| compound | space group | case | method | remark | result | experimental value |
|---|---|---|---|---|---|---|
| fluorite titanium dioxide | No. 225 | - | HSE06 hybrid DFT | - | computed smallest direct gap 3.372 eV | TiO2 (anatase, I41/amd): smallest direct gap 3.5 eV |
| Ag$_{3}$Sb | No. 187 | (0001) in-plane biaxial strain of +2% | DFT (PBE) | doubtful | density of states within about 0.2 eV of the Fermi level 0.368 states/eV per atom; mean Fermi velocity 9.261 10⁵ m/s | - |
| Sn$_{5}$Ge$_{3}$O$_{8}$ | No. 99 | ordered, space group P4mm, 33% unlike pairs | HSE06@PBE | - | computed smallest direct gap 1.531 eV | - |
| AlB$_{3}$N$_{4}$ | No. 38 | under an applied pressure of 0.5 GPa | rVV10 | doubtful | hole mass (harmonic mean over directions) 1.341 m_e | - |
| BiGaNi$_{2}$ | No. 26 | -1.2% uniaxial deformation along [001] | DFT (PBEsol) | - | volume 15.8 Å³ per atom | - |
| Ni2GeSi | Pmm2 | +2.4% uniaxial strain along [100], other dimensions held | DFT-LDA | - | density of states within about 0.2 eV of the Fermi level 0.298 states/eV per atom; mean Fermi velocity 5.864 10⁵ m/s; energy relative to the unstrained cell 4.610 meV/atom; uniaxial stress, positive in tension 5.194 GPa | - |
| Cd$_{4}$Pb$_{4}$S$_{7}$Se | No. 8 | - | DFT (PBEsol) | - | mean electron mass 0.70 electron masses | - |
| zinc-blende ZnTe | - | +1.6% [001] uniaxial strain, lateral dimensions fixed | DFT (PBE) | doubtful | static permittivity 12.4 | unstrained ZnTe (F-43m): static permittivity 9.7 |
| m-Ni$_{4}$B$_{3}$ | - | (100) in-plane biaxial strain of +2% | DFT (PBE) | - | lattice constant a 6.278 Å; lattice constant b 4.993 Å; lattice constant c 8.004 Å; density 7.226 g/cm³; mean distance to the nearest neighbour 2.002 Å; shortest distance from B to its first shell of neighbours 1.878 Å | Ni4B3 (C2/c): a = 6.428, b = 4.88, c = 7.819 Å (crystal structure refinement, on the paper's own axes); unstrained Ni4B3 (monoclinic, C2/c): density 7.43 g/cm³ (theoretical density from lattice) |
| FeAg$_{6}$O$_{4}$ | No. 186 | - | PBE+U | - | energy of formation -0.42 eV per atom | - |
| TiZrMn$_{2}$O$_{6}$ | No. 146 | - | LDA+U | not the ground state | computed band gap 1.60 eV | - |
| Hg$_{6}$S$_{5}$Te | No. 156 | - | SCAN | - | computed band gap 0.00 eV | - |
| SnPdCuAg | No. 216 | keeping the AgCuNiSn lattice | WC | - | density of states within about 0.2 eV of the Fermi level 0.293 states/eV per atom; mean Fermi velocity 11.19 10⁵ m/s | - |
| NaCl-type gadolinium nitride | - | - | SevenNet-0 (machine-learned potential) | - | energy of formation -1.61 eV per atom | formation enthalpy -331 kJ/mol (rock salt) |
| SbAlPAs | No. 25 | - | PW91 | doubtful | mean Fermi velocity 7.424 10⁵ m/s | - |
| Fe$_{3}$MoLi$_{4}$P$_{4}$ | No. 38 | - | SevenNet-l3i5 (machine-learned potential) | - | bulk modulus 73 GPa | - |
| Cu2TlSe2 | I4/mmm | -1.2% biaxial strain in the (100) plane | r2SCAN+rVV10 | - | density of states within about 0.2 eV of the Fermi level 0.457 states/eV per atom | - |
| NiCo$_{2}$FeB$_{2}$ | No. 8 | - | PET-OMat-S (machine-learned potential) | - | lowest optical phonon at the zone centre (negative if imaginary) 125.1 cm⁻¹ | - |
| Ba$_{2}$Mn$_{2}$Sb$_{3}$Bi | No. 71 | - | PET-OMat-S (machine-learned potential) | - | energy of formation -0.45 eV per atom | - |
| alpha-silicon nitride | - | -2.25% biaxial strain in (0001), no Poisson relaxation | GLLB-SC | - | computed smallest direct gap 8.095 eV | unstrained Si3N4 (P31c): optical gap 5.6 eV (powder, diffuse reflectance edge) |
| NbTaO$_{5}$ | No. 10 | (010) in-plane biaxial strain of -1.5% | DFT (PBEsol) | - | hole mass (harmonic mean over directions) 1.731 m_e; energy relative to the unstrained cell 9.418 meV/atom; mean in-plane stress, positive in tension -8.235 GPa | - |
| In5PAs2Sb2 | R3m | at 1 GPa | SevenNet-0 (machine-learned potential) | - | volume 30.9 Å³ per atom | - |
| Al$_{3}$Cu$_{3}$Ag$_{2}$ | No. 12 | under an applied pressure of 6 GPa | PET-OMat-S (machine-learned potential) | - | volume 13.9 Å³ per atom | - |
| LaVO3 | Pnma | spins alternating (010) planes | DFT (PBE) | - | density of states within about 0.4 eV of the Fermi level 0.480 states/eV per atom; largest spin moment on one atom 1.668 μB; energy relative to the ferromagnetic start -23.84 meV per V atom | LaVO3 (Pnma): ordered moment 1.2 μB (for V) |